First-principles data

Crystal & Space group & Case & Functional & Remark & Result & experimental value \\
\hline
Ga$_3$P$_2$As & P3m1 & under uniaxial strain of +2.25% in the [0001] direction, other dimensions fixed & LDA & without LO-TO splitting & ω$_{max}$(Γ) 358 cm^-1 & - \\
PtSe$_2$ & - & 2D sheet, +1% in-plane uniaxial strain perpendicular to the shortest lattice vector & PET-OMAD-S (machine-learned potential) & without LO-TO splitting & ω$_{max}$(Γ) 236 cm^-1 & - \\
Ba$_2$FeNbO$_6$ & P4/mmm & - & HSEsol & not the ground state & net magnetic moment μ 0.5 μB per atom & - \\
CoPt & P6$_3$/mmc & - & r2SCAN & - & net magnetic moment μ 1.2 μB per atom & CoPt (tetragonal, P4/mmm): saturation moment per atom = 1.18 μB (low temperature) \\
Ba$_5$V$_5$O$_{14}$ & P$\bar{3}$m1 & - & PBE+U & - & unit cell dimension a 5.881 angstrom; c 12.13 angstrom & a = 5.78, c = 11.897 Å (powder, Guinier XRD) \\
zinc-blende SiGe & F-43m & - & RPBE & - & E$_f$ 0.0 eV atom⁻¹ & - \\
Al$_2$InGaO$_6$ & R3 & - & PBE & - & calculated E$_g$ (direct) 3.426 eV & - \\
Mg$_7$EuRu$_4$Fe & Imm2 & - & PBE+U & - & average volume per atom 18 A^3/atom & - \\
Nb$_5$P$_6$ & P6$_3$/mcm & - & PET-OMat-S (machine-learned potential) & without LO-TO splitting & ω$_{max}$(Γ) 397 cm^-1 & - \\
HfZrTiN$_3$ & P3m1 & (0001) in-plane biaxial strain of -0.5% & PBEsol & - & out-of-plane strain normal to (0001) 0.433 % & - \\
AlBN$_2$ & P$\bar{4}$m2 & - & PBEsol & - & unit cell dimension a 2.796 angstrom; c 4.126 angstrom; ρ 3.389 g/cm3; mean nearest-neighbor separation 1.693 angstrom & - \\
Ruddlesden-Popper Sr$_2$ZrO$_4$ & - & +2.4% (001) biaxial strain, out-of-plane dimension fixed & PBE & doubtful & effective mass of electrons 0.57 mₑ & - \\
AlSb & Cmcm & - & PBEsol & - & E$_f$ 0.0 eV atom⁻¹ & AlSb (F-43m): formation enthalpy = -50.4 kJ/mol (298 K) \\
CdAl$_2$O$_4$ & Pnma & - & MACE-MPA-0 (machine-learned potential) & - & lowest optical phonon frequency at Γ (imaginary shown as negative) -157.2 cm^-1 & - \\
WMoSe$_2$Te$_2$ & P$\bar{6}$m2 & (0001) in-plane biaxial strain of -1.2% & rev-vdW-DF2 & - & out-of-plane strain normal to (0001) 0.591 % & - \\
ZrSe$_2$ & P2$_1$/c & - & HSE03 & - & calculated bandgap energy 0.8 eV & ZrSe2 (P-3m1): band gap = 1.18 eV \\
Mo$_3$SnS$_8$ & - & 2D sheet & LDA & doubtful & work function 6.0 eV & - \\
LiCaGa & P$\bar{6}$m2 & (0001) in-plane biaxial strain of -1.6% & PET-OMat-S (machine-learned potential) & - & average volume per atom 23 A^3/atom & - \\
Heusler TiCo$_2$Sn & - & at 1.5 GPa & PBEsol & doubtful: the average over energy may be far from the value at the Fermi level itself, and can even change the other way & spin polarization around the Fermi energy 53.50 % & - \\
Hf$_2$TaTiN$_4$ & Cmmm & - & PBE & - & E$_f$ -1.5 eV atom⁻¹ & - \\
ordered CdS$_{0.8}$Te$_{0.2}$ & I4/m & - & SevenNet-l3i5 (machine-learned potential) & without LO-TO splitting & ω$_{max}$(Γ) 251 cm^-1 & - \\
LaScF6 & P2/m & - & PBEsol & doubtful & hole effective mass (harmonic mean over directions) 5.345 mₑ & - \\
Ag$_2$MgHgAs$_2$S$_6$ & P1 & under uniaxial strain of +1.5% in the [100] direction & PBEsol & - & energy difference ΔE with respect to the unstrained lattice 0.802 meV/atom; σ (uniaxial, tension positive) 0.850 GPa & - \\
Bi$_2$O$_2$Te & I4/mmm & - & MACE-MPA-0 (machine-learned potential) & - & average volume per atom 21 A^3/atom & - \\